La2ScNiPt2C4 in Pm was studied in r²SCAN, where its mean atomic volume equals 16.4 Å3/atom.

Mn3B in Cmcm was studied in r²SCAN, where its mean atomic volume equals 10.8 Å3/atom.

PtSiO4 in Cmcm was studied in r²SCAN, where its mean atomic volume equals 10.8 Å3/atom.

Ag2Zn2SiO5 in P2_1/c was studied in r²SCAN, where its mean atomic volume equals 12.8 Å3/atom.

Measurements on CdTe (F-43m) find a volume of 34.01 Å³/atom (diffraction). CdTe in R-3 was studied in r2SCAN+rVV10, where its mean atomic volume equals 39.3 Å3/atom.

Within r²SCAN, Zr9B10N4 in P-6m2 is found to have a mean atomic volume of 10.9 Å3/atom.

V4Si in R-3c was studied in r²SCAN, where its mean atomic volume equals 12.9 Å3/atom.

Y2MnBBi in C2/m was studied in r2SCAN+rVV10, where its mean atomic volume equals 21.1 Å3/atom.